one-third collapsed orthorhombic SrNi2P2: theory against experiment

Band gap
- calculated, DFT-r2SCAN: 0.00 eV
- experiment: 0 eV (a metal, no gap)